Simulation summary

DFT (PBE) predicts that ZnGeN2 (R3m) has a lowest zone-center optical phonon frequency (negative if imaginary) of 125.5 cm^-1.
rVV10 predicts that TiMo3S4Te4 (P3m1) has a crystallographic density Dx of 6.020 g/cm^3, a mean nearest-neighbour distance of 2.594 Å, a lattice parameter a of 3.404 Å, a length of lattice vector c of 26.78 Å and a mean distance between the titanium site and the 6 closest atoms of 2.778 Å.
r2SCAN meta-GGA gives RbAu3S2 (C2/m) (-1.5% uniaxial strain along [010]) a conduction-band effective mass of 0.40 m₀.
DFT (PBE) predicts that Y2ZnO4 (R3m) ((11-20) plane strained biaxially by -3%) has a lattice parameter a of 3.607 Å, a length of lattice vector c of 25.93 Å, a crystallographic density Dx of 5.084 g/cm^3, a mean nearest-neighbour distance of 2.096 Å, a distance from yttrium to the closest atom in its first coordination shell of 2.120 Å and a d_max from Y to its first coordination shell of 2.437 Å.
BLYP predicts that cubic perovskite SrRuO3 (remark: doubtful) has a mean atomic volume of 13 Å^3/atom. Experiment gives SrRuO3 (Pnma) a volume of 12.08 Å³/atom (diffraction).
DFT (PBEsol) predicts that KFeF3 (P4/mmm) (sheared by +4.5% between the [001] and [110] axes) has a net spin moment of 0.0 μB/atom.
DFT (PBE) predicts that β-MnNi has a net spin moment of 2.2 μB/atom.
PBE+U predicts that Na2CrSiO5 (Pmmn) has a ΔHf of -2.4 eV per atom.